First-principles data

Sc$_{2}$PBi in P6$_{3}$/mmc, #194, 1.5 GPa; DFT-PBEsol; mean atomic volume 21.3 Å³/atom
CdAlSbTe in R3m, #160, fixed CdAlBiTe cell; DFT (r2SCAN); average nearest-neighbour interatomic distance 2.737 angstrom; average nearest-neighbor distance at the 4-coordinate Sb site 2.767 angstrom
KMg$_{4}$Sb$_{3}$ in P4/mmm, #123; DFT-PBEsol; mean atomic volume 30.0 Å³/atom
GaAlS$_{3}$ in Cc, #9, under uniaxial strain of +0.5% in the [001] direction; DFT (r2SCAN) (remark: without LO-TO splitting); highest optical phonon frequency at Γ 502 cm⁻¹
PbHg$_{3}$S$_{2}$Te$_{2}$ in R3m, #160; vdW-DF2; mean atomic volume 37.3 Å³/atom
Rb$_{2}$SeBr$_{4}$ in I4/mmm, #139; DFT-PBEsol; calculated smallest direct gap 1.854 eV
TiAs in P63/mmc, +4.5% uniaxial strain along [11-20]; SevenNet-l3i5 (machine-learned potential); strain energy 8.634 meV per atom; σ$_{uniaxial}$ (tensile > 0) 3.598 GPa
Bi$_{5}$SbWO$_{12}$ in P1, #1, (010) in-plane biaxial strain of +1.5%; DFT-PBEsol (remark: without LO-TO splitting); highest optical phonon frequency at Γ 802 cm⁻¹
LiLaSn$_{2}$O$_{6}$ in R3, #146; SevenNet-0+D3(BJ) (machine-learned potential); polycrystalline shear modulus in the Voigt-Reuss-Hill approximation 58.91 GPa; VRH-averaged elastic modulus E 153.5 GPa; elastic modulus C$_{11}$ 215.7 GPa; elastic modulus C$_{12}$ 94.94 GPa; elastic modulus C$_{13}$ 89.20 GPa; elastic modulus C$_{33}$ 190.4 GPa
CdIrF$_{6}$ in R-3, #148; hybrid DFT (HSE06); net spin moment 0.12 μB/atom
BiO$_{2}$ in C2/c, #15, under uniaxial strain of -2.4% in the [100] direction; DFT-PBEsol; calculated smallest direct gap 1.334 eV; vs experiment: unstrained BiO2 (C2/c): band gap 2.0 eV (powder)
CuGa$_{2}$AsSe$_{2}$ in I-4m2, #119; DFT (r2SCAN); wavenumber of the lowest-lying optical phonon at the Brillouin zone centre (negative if imaginary) 60.20 cm⁻¹; mean κ$_{lat}$ (T = 300 K) 9.928 W/(m·K); lattice thermal conductivity perpendicular to the c axis at 300 K 11.32 W/(m·K); directionally averaged lattice thermal conductivity at 300 K without isotope scattering 10.07 W/(m·K)